Compound	Symmetry	Case	measured	Theory	Result
rhombohedral ScTi3N4	R-3m	-	-	PBEsol	computed bandgap energy 0.00 eV
Ba3In2O6	I4/mmm	-	band gap 2.8 eV (tetragonal, powder)	G0W0 with spin-orbit coupling	computed bandgap energy 2.52 eV
ScGaN2	Pmc21	-	-	G0W0@r2SCAN, before the exciton	computed G₀W₀ quasiparticle gap (excitonic effects neglected) 3.74 eV
tetragonal NaBa2ReO6	I4/m	temperature: 300	-	r2SCAN	c-axis lattice thermal conductivity at 300 K from the Boltzmann transport equation with r2SCAN 1.20 W/mK
tetragonal Li4BaPd2 (100) surface	I4/mmm	-	-	r2SCAN	electron work function 2.78 eV
Fe14GaGe	Cmmm	-	-	r2SCAN	formation enthalpy -0.04 eV/atom
cubic NaHg7	Fm-3m	-	-	linear response in r2SCAN	λ 0.99
orthorhombic calcium iridate (CaIrO3)	Pnma	-	-	r2SCAN	optical transmission window width above the lowest-energy plasmon 0.00 eV; width of the photon-energy range with indefinite permittivity 0.00 eV; C* (CIE L*C*h) 10; CIE 1976 lightness (L*) 62; a* (CIE 1976 L*a*b*) -6; yellowness (b*) -7
PdTe5	P2/m	-	-	r2SCAN	average volume per atom 29.6 Å³/atom
monoclinic Th2Mn2C3	C2/m	-	-	r2SCAN	largest atom-resolved magnetic moment 2.23 μB; μ_0M_s 0.00 T; magnitude of the spin polarisation of the Fermi-level density of states 0.00 %; energy gain of the FM state over the most stable alternative spin configuration -144 meV per magnetic atom
orthorhombic CeFe2Al8	Pbam	-	-	r2SCAN	modulus of rigidity 79 GPa; Young's modulus 184 GPa
CeMg2Si2-type BaPd2As2 (103) surface	-	-	-	r2SCAN	surface energy σ 0.75 J m⁻²
Cu2BeSiS4	I-42m	-	-	r2SCAN	lattice contribution to the thermal conductivity at 300 K, maximized over direction (Boltzmann equation, r2SCAN functional) 10.45 W/mK
monoclinic Zn3SeS2	Cc	temperature: 300, mass of: Se, mass: 32.1	-	Boltzmann equation in r2SCAN, with Se's mass set to 32.1	4-phonon to total scattering rate ratio τ_4ph⁻¹/τ_tot⁻¹ for heat-carrying modes with one element's mass rescaled (phonon BTE, r2SCAN, 300 K) 21.1 %; phonon mean free path at 50% cumulative lattice thermal conductivity at 300 K (BTE, r2SCAN, one element's mass changed) 296.4 nm; a-axis lattice thermal conductivity κ_lat at 300 K with mass substitution on one element (r2SCAN, phonon BTE) 29.82 W/mK; r2SCAN lattice thermal conductivity κ_lat in the b direction at 300 K from the Boltzmann transport equation with one element's mass altered 27.24 W/mK; phonon thermal conductivity in the c direction at 300 K from the BTE with r2SCAN force constants and one element assigned a different mass 29.07 W/mK
cubic lithium tungstate (Li2WO4)	Fd-3m	temperature: 600, bands: hse06, carriers: electrons, doping: 19	-	strained cells' stresses (r2SCAN+U)	longitudinal modulus used as AMSET input 124 GPa
tetragonal RhCu2Ga7	P4/mnc	-	-	r2SCAN	formation enthalpy -0.21 eV/atom
tetragonal Zn4Se3S	I-42m	temperature: 300	-	r2SCAN+rVV10	c-axis lattice thermal conductivity at 300 K from the Boltzmann transport equation with r2SCAN 17.55 W/mK
Y3Rh3Ga8	Immm	-	-	r2SCAN	B0 105 GPa
Rh2O3(II)-type alumina (211) surface	-	-	Al2O3 (phase not stated): mean surface energy 0.9 J/m²	r2SCAN	surface energy σ 1.84 J m⁻²
tetragonal ScMn4Al8	I4/mmm	-	-	r2SCAN	net magnetic moment μ 0.00 μB/atom
Ca2MnZn2As2O2	I4/mmm	-	-	r2SCAN	calculated density 5.03 g/cm3; formation energy with respect to competing phases 61 meV atom⁻¹; atomisation energy per atom 3.94 eV/atom; D(EF) 0.10 per eV per atom
cubic Th3In	Pm-3m	-	-	r2SCAN+rVV10	calculated density 11.18 g/cm3; formation energy with respect to competing phases -12 meV atom⁻¹; atomisation energy per atom 5.59 eV/atom; D(EF) 0.95 per eV per atom
Hf3Ni3Sb4	I-43d	-	-	r2SCAN+rVV10 with the gap of HSE06, with independent particles	largest principal refractive index at 1550 nm 5.52
orthorhombic Sc5Re2C7	Cmmm	-	-	r2SCAN	⟨ε2^inter⟩ (λ = 800–2500 nm) 17.5; average 700–1350 nm optical absorption per particle volume for a small spherical nanoparticle in water 5.8 μm² per μm³; average 400–700 nm optical absorption per particle volume for a small spherical nanoparticle in water 11.7 μm² per μm³
Hf3GeC2	P63/mmc	(10-10) surface	-	r2SCAN	surface energy σ 1.99 J m⁻²
rhombohedral ScHf4C5	R-3m	-	-	r2SCAN	calculated density 10.84 g/cm3; formation energy with respect to competing phases 44 meV atom⁻¹; atomisation energy per atom 7.70 eV/atom; D(EF) 0.27 per eV per atom
orthorhombic NiPt3O6	Pbam	-	-	r2SCAN+U	average volume per atom 11.1 Å³/atom
Zr3GeO8	I-42m	-	-	r2SCAN	ion-clamped dielectric constant 4.78; lowest optical phonon frequency at Γ 134 cm^-1; highest phonon frequency at Γ with the non-analytical term correction 797 cm^-1
monoclinic Cu2CdGeTe2Se2	C2	-	-	r2SCAN	average volume per atom 25.8 Å³/atom
Pd5BiAs	P4/mmm	-	-	r2SCAN	modulus of rigidity 25 GPa; Young's modulus 71 GPa
hexagonal CaAl2P2	P63/mmc	-	-	r2SCAN+rVV10	lattice contribution to the thermal conductivity at 300 K, maximized over direction (Boltzmann equation, r2SCAN functional) 19.58 W/mK
AgGaTeSe	I212121	-	-	r2SCAN+rVV10	B0 52 GPa